Calculated properties

GGA-PBE predicts that alpha-Zn3P2 [P42/nmc] (+1.6% uniaxial strain along [100]) (remark: doubtful: the gap is so narrow that the bands may be inverted) has an average electron effective mass of 0.15 m0.

rSCAN predicts that NbZrSi2O8 [I-4m2] has an average DOS within approximately ±0.4 eV of the Fermi level of 0.220 states/eV per atom.

r²SCAN+rVV10 gives TiTaAl2 [Pmmm] a heat of formation of -0.37 eV per atom.

GGA-PBEsol predicts that GaLi₂Rh [F4̄3m] (+1.5% biaxial strain in the (001) plane) has an average DOS within approximately ±0.2 eV of the Fermi level of 0.331 states/eV per atom, a mean Fermi velocity ⟨v_F⟩ of 7.678 10⁵ m/s and a mean in-plane stress (negative in compression) of 1.562 GPa.

GGA-PBEsol predicts that Nd₂O₆TiZn [P4/mmm] has a magnetization M of 0.63 μB/atom.

PET-MAD-S 1.6 (machine-learned potential) predicts that wurtzite ILi has a volume per atom of 32.6 Å^3/atom. When ILi (Fm-3m) is measured, the volume is 27.00 Å³/atom (diffraction).

LAK predicts that AgHfSi₂ [P4/nmm] has an average DOS within approximately ±0.2 eV of the Fermi level of 0.346 states/eV per atom.

GGA-PBEsol gives Cu [Fm-3m] an average DOS within approximately ±0.2 eV of the Fermi level of 0.296 states/eV per atom, a mean Fermi velocity ⟨v_F⟩ of 10.98 10⁵ m/s, a polycrystalline shear modulus in the Voigt-Reuss-Hill approximation of 58.59 GPa, a Hill Young's modulus E_H of 157.1 GPa, an elastic constant C11 of 204.3 GPa and an elastic constant C12 of 144.4 GPa. When Cu (Fm-3m) is measured, the shear modulus is 48.3 GPa (293 K, isotropic aggregate), the Young's modulus is 124 GPa (fcc), the C11 is 166.1 GPa (fcc, single crystal, 298 K, adiabatic) and the C12 is 121.4 GPa (single crystal, 300 K).

rev-vdW-DF2 predicts that demicheleite-(I) (BiSI) [Pnma] (-1.5% uniaxial strain along [100]) has a volume per atom of 30.4 Å^3/atom. As measured, unstrained BiSI (Pnma) has a volume of 29.62 Å³/atom (diffraction).

GGA-PBEsol gives FeMn₂Pt [Pmmm] (remark: not the ground state; doubtful) a density of 12.84 g/cc, an average nearest-neighbor distance of 2.407 Å, an a of 2.563 Å, a b-axis length of 3.540 Å, a c-axis lattice parameter of 5.143 Å and an average distance from the Mn site to its 12 nearest neighbors of 2.548 Å.

GGA-PBEsol gives wurtzite BN an elastic constant C33 of 1047 GPa, an elastic constant C44 of 333.0 GPa, a Poisson's ratio from the Hill-averaged bulk and shear moduli of 0.123, a theoretical Vickers hardness (H_v, empirical model) of 58.72 GPa, a longitudinal wave speed c_L in a polycrystal of 16.06 km/s and a transverse acoustic velocity v_T in polycrystalline form of 10.53 km/s. Experimentally, it has a Knoop hardness of 3400 kgf/mm², or 33.34 GPa (wurtzite), a longitudinal speed of sound of 16000 m/s (wurtzite, orientational average, inelastic X-ray scattering) and a transverse speed of sound of 11450 m/s (wurtzite, orientational average, inelastic X-ray scattering). Experimentally, BN (cubic, F-43m) has a Poisson's ratio of 0.15.

MACE-MPA-0 (machine-learned potential) gives AlAs₆Sb₅ [P4̄m2] (at 6 GPa) a volume per atom of 27.8 Å^3/atom.

GW (G₀W₀@LDA) predicts that rutile O₂Ti (+3% uniaxial strain along [001]) has a theoretical direct gap E_g,dir of 3.184 eV. As measured, unstrained O2Ti (rutile, P42/mnm) has a smallest direct gap of 3.2 eV.

GGA-PBE predicts that IrNa₂O₃ [C2/m] has an average DOS within approximately ±0.4 eV of the Fermi level of 0.470 states/eV per atom, a spin polarisation near the Fermi level of -43.48 % and a maximum atom-resolved spin moment of 0.590 μB. Experimentally, it has an ordered moment of 0.22 μB (single crystal, for Ir, single-crystal neutron diffraction).

PBE+U predicts that CoF₅Tl₂ [Cmcm] has a theoretical lowest unoccupied minus highest occupied band energy on the Brillouin-zone sampling grid (can exceed the band gap, 0 if smaller than 0.1 eV) of 1.69 eV.

GGA-PBE gives Al₂InP₃ [Cmc2₁] a transverse acoustic velocity v_T in polycrystalline form of 3.542 km/s and a θ_D^el of 415.9 K.

r²SCAN predicts that B8 MgTe (+2% biaxial strain in the (10-10) plane) has a frequency of the lowest Γ-point optical mode (negative values denote imaginary frequencies) of 85.95 cm-1.

PBE+D3(BJ) gives Mo₃S₈W [P6̄m2] an average electron effective mass of 0.58 m0.

MACE-MPA-0 (machine-learned potential) gives GeSb2S4 [I-4m2] a volume per atom of 23.4 Å^3/atom.

GGA-PBE gives GeTi [P6₃/mmc] (on the lattice of SnGe) (remark: without LO-TO splitting) a highest optical phonon frequency at Γ of 155 cm-1.

PBE+D3 predicts that Ga2PAs [P3m1] (remark: doubtful: the cell isn't fully relaxed) has a volume per atom of 22.0 Å^3/atom.

GGA-PBEsol predicts that O₆PbRuSr₂ [P4/mmm] has a volume per atom of 13.8 Å^3/atom.

PET-OMat-S (machine-learned potential) predicts that a 2D form of MoS₂ (on the lattice of MoSe2) (remark: without LO-TO splitting) has a highest optical phonon frequency at Γ of 437 cm-1.

GGA-PBE gives Al₃Zr₄ [P6/mmm] (+2.4% biaxial strain in the (0001) plane) a volume per atom of 20.4 Å^3/atom.

GGA-PBEsol gives MoO₆W [P4mm] (-1.5% uniaxial strain along [100]) (remark: doubtful: the gap is so narrow that the bands may be crossed or inverted) a theoretical band gap of 0.10 eV.

GGA-PBEsol gives F₆O₄PbZr₃ [Fm3̄m] (at 12 GPa) an a of 10.68 Å, a density of 7.184 g/cc, an average nearest-neighbor distance of 2.139 Å, a smallest first-neighbour distance of oxygen of 2.106 Å, a distance from O to its farthest first-shell neighbor of 2.106 Å and a volumetric strain of -5.902 %.

PBE+D3(BJ) predicts that S₄SnV [P3̄m1] (+1% uniaxial strain along [1-100]) has a mean lateral strain ε_lat of -0.300 %.

GGA-PBEsol predicts that YNi2Si2 [I4/mmm] has a heat of formation of -0.93 eV per atom.

DFT-LDA predicts that PrOCl [P4/nmm] (-3% biaxial strain in the (001) plane) has a volume per atom of 16.6 Å^3/atom. In the lab, unstrained PrOCl (P4/nmm) shows a volume of 18.63 Å³/atom (diffraction).

rev-vdW-DF2 predicts that Fe₃Ni₅Pt₈ [Amm2] has a magnetization M of 0.91 μB/atom.

PBE+D3(BJ) gives ISSb [Pnma] (+2% biaxial strain in the (001) plane, other dimensions held) an average electron effective mass of 0.33 m0.

DFT-LDA gives AlO₃Ti [R3c] an average DOS within approximately ±0.4 eV of the Fermi level of 0.498 states/eV per atom, a spin polarisation near the Fermi level of 85.32 % and a maximum atom-resolved spin moment of 1.014 μB.